First-principles data

formula, symmetry, theory, result, measured
C₆H₁₅BrN₂O₄, P2₁, r²SCAN+rVV10, elastic constant (C46) 0.1 GPa, -
Ca3AsCl3, Pm-3m, r²SCAN+rVV10, mean electron mass 0.55 m_e, -
BiInIrO₆, P3̄1c, r²SCAN, energy of formation -1.15 eV/atom, -
trigonal lithium potassium sulfate, -, r²SCAN, mean Bader charge (K) 0.90 e; mean Bader charge (Li) 0.91 e; mean Bader charge (S) 4.09 e; mean Bader charge (O) -1.47 e, -
Y₂Pt₄InSn₃, P4̄m2, r²SCAN, nearest neighbours (Pt–Sn) 2.55 Å; nearest neighbours (Pt–In) 2.69 Å; nearest neighbours (Y–Sn) 3.37 Å, -
Na₃Ca₂ReO₆, C2/m, r²SCAN, volume 12.6 Å³/atom, -
Co₄IrGa₅, P4/mmm, r²SCAN, states at Fermi level with spin-orbit coupling 0.28 per eV per atom, -
YAgAu₆, C2/m, r²SCAN, nearest neighbours (Ag–Au) 2.86 Å; nearest neighbours (Au–Au) 2.91 Å; nearest neighbours (Y–Au) 2.98 Å, -
EuPtSb, Pnma, r²SCAN, states at the Fermi level 0.76 per eV per atom, -
CuPSe₃, P4₂/mnm, r²SCAN, distance to the next valence band 0.00 eV, -
ScNi₄P₂, P4₂/mnm, r²SCAN, absorption of a small sphere in water (400 to 700 nm) 20 μm²/μm³; absorption of a small sphere in water (700 to 1350 nm) 6.0 μm²/μm³, -
Sr₂MgSi₂O₇ (strontium magnesium disilicate), P2₁/c, r²SCAN, field gradient Vzz (Mg) -1.99 ×10²¹ V/m²; field gradient's asymmetry (Mg) 0.39; quadrupole coupling size (Mg) 9.56 MHz; highest NQR line (Mg) 2.79 MHz, -
C₇H₁₄ClNO₆, P1̄, r²SCAN+SOC, valence spin splitting 0.00 meV; valence spin splitting coefficient α 0.00 eV Å; conduction spin splitting 0.00 meV; conduction spin splitting coefficient α 0.00 eV Å, -
SrNi2Si, P63/mmc, r²SCAN, mean Bader charge (Sr) 1.34 e; mean Bader charge (Ni) -0.58 e; mean Bader charge (Si) -0.19 e, -
Y₂CuAuO₄, P6̄m2, r²SCAN, electron mass (in the ab plane) 0.50 m_e; electron mass (along c) 1.1 m_e, -
Rb₅KBi₂, P6̄m2, r²SCAN+rVV10, energy above hull 4 meV/atom; cohesive energy 1.76 eV/atom; density 3.74 g/cm³; formation energy with spin-orbit coupling -0.482 eV/atom, -
Rb₃Cu₂CoF₉, C2, r²SCAN+U, energy above hull 13 meV/atom; density 4.86 g/cm³, -
Cs₂RbK₂CuSb₂, R3̄m, r²SCAN+rVV10, distance to the next valence band 0.00 eV, -
MgSe₂, Pnnm, HSE, calculated least direct gap 2.18 eV; calculated band gap with spin-orbit coupling 2.01 eV, -
Na₂CaP₂O₇ (sodium calcium pyrophosphate), P1̄, r²SCAN, volume 13.1 Å³/atom, "volume 12.85 Å³/atom (293 K, diffraction)"
Ba3Fe2TiO9, P-3m1, r²SCAN+U, mean Bader basin volume (Ba) 21.2 Å³; mean Bader basin volume (Fe) 7.0 Å³; mean Bader basin volume (Ti) 6.8 Å³; mean Bader basin volume (O) 12.4 Å³, -
Cr₂RuC, R3m, r²SCAN, absorption of a small sphere in water (400 to 700 nm) 7.9 μm²/μm³; absorption of a small sphere in water (700 to 1350 nm) 2.4 μm²/μm³, -
W₂MoSe₆, P6̄m2, r²SCAN+rVV10, mean electron mass 0.74 m_e, -
Bi4GeS7, P-3m1, r²SCAN+rVV10, electron mass (in the ab plane) 0.18 m_e; electron mass (along c) 49 m_e, -
CaCe₂PuN₄, Imma, r²SCAN, site moments (Pu) 4.25 μB, -
HfTiGe₄, Amm2, r²SCAN, volume 17.0 Å³/atom, -
Sn₄SeS₃, Pm, r²SCAN+rVV10, mean Bader charge (Sn) 0.98 e; mean Bader charge (Se) -0.88 e; mean Bader charge (S) -1.01 e, -
La2Mn3Si5, P-1, r²SCAN, net moment 0.00 μB/atom, -
BaNpF6, Fm-3m, r²SCAN, energy of formation -4.03 eV/atom, -
BaCuO₂ (barium cuprate), C2/m, r²SCAN+U, energy of formation -1.70 eV/atom, -
Ti₃PdZn₄, P4/mmm, r²SCAN, bulk modulus 125 GPa, -
SrCa₃Pd, Amm2, r²SCAN, "electrons per atom (filled shells, Pd 4d) 9.7; band centre from the Fermi level (filled shells, Pd 4d) -2.99 eV", -